Formula & Space group & System & Method & Remark & net magnetization [μB/atom] & expt. \\
\hline
Fe13Ge3 (iron germanide) & Pm-3m, cubic & [110] axis strained uniaxially by +1.5% & HSE06 hybrid DFT & - & 2.3 & - \\
KNp2S6 (potassium neptunium sulfide) & Immm, orthorhombic & - & HISS & - & 0.8 & - \\
CrCl2 (chromium chloride) & Cmc21, orthorhombic & - & B1WC & not the ground state & 1.3 & - \\
Co2Pt2Ni3 intermetallic & C2/m, monoclinic & [010] axis strained uniaxially by +0.8% & DFT (PBEsol) & - & 0.9 & - \\
V5Mn6Si (vanadium manganese silicide) & Cmmm, orthorhombic & - & DFT (PBEsol) & - & 0.1 & - \\
Fe2Pd3Pt2Ni intermetallic & Pmm2, orthorhombic & - & DFT-LDA & - & 1.0 & - \\
H2CoO2 & - & sheet, spins up-up-down & rev-vdW-DF2+SOC & - & 0.2 & - \\
SrCuMnGe2 & F222 & I-4m2 order & DFT (PBEsol) & - & 0.7 & - \\
NbFe2Pd8 & C2/m & - & r2SCAN meta-GGA & - & 0.7 & - \\
AlMnSb2O8 & Cmmm & - & HSE06 hybrid DFT & - & 0.3 & - \\
Mg5CoS6 & C2/m & - & TASK & - & 0.2 & - \\
W3Cr3C2N4 & P3m1 & - & TPSS & - & 0.5 & - \\
FeRuPd2 intermetallic & P3m1, trigonal & - & v2-sregTM & - & 0.5 & - \\
MnNi7 intermetallic & I4/mmm, tetragonal & lattice parameters set to MnFe7 values & r2SCAN meta-GGA & - & 1.0 & - \\
LaMn7O12 (lanthanum manganese oxide) & Im-3, cubic & at p = 4 GPa & r2SCAN meta-GGA & - & 1.4 & LaMn7O12 (C2/m): net moment = 0.2 μB/atom (a remanent moment, at a low temperature, by magnetisation measurements, on a polycrystal) \\
Tl2MnF4 & I4/mmm & - & HSE06 hybrid DFT & - & 0.7 & - \\
YHfCoGe2 (yttrium hafnium cobalt germanide) & I-4m2, tetragonal & - & MGGAC & - & 0.3 & - \\
Rb2MgMnF6 (rubidium magnesium manganese fluoride) & Fm-3m, cubic & ferromagnetically ordered & DFT (PBEsol) & - & 0.5 & - \\
LaErLi2Si2 (lanthanum erbium lithium silicide) & P-3m1, trigonal & - & HISS & - & 0.5 & - \\
Ti4WCu3 & P4/mmm & -4.5% biaxial strain in the (100) plane, other dimensions held & r2SCAN meta-GGA & - & 0.3 & - \\
CoNi2 & C2/m & -2% uniaxial strain along [010] & r2SCAN meta-GGA & - & 1.1 & - \\
MnPt2Ga intermetallic & Fm-3m, cubic & - & HSE06 hybrid DFT & - & 1.1 & - \\
NpTe2 (neptunium telluride) & P4/nmm, tetragonal & - & HSE06 hybrid DFT & - & 1.3 & - \\
Li2MnZrSe4 (lithium manganese zirconium selenide) & P2/m, monoclinic & ↑↓↑↓ spin stacking of (001) planes & DFT (PBEsol) & - & 0.0 & - \\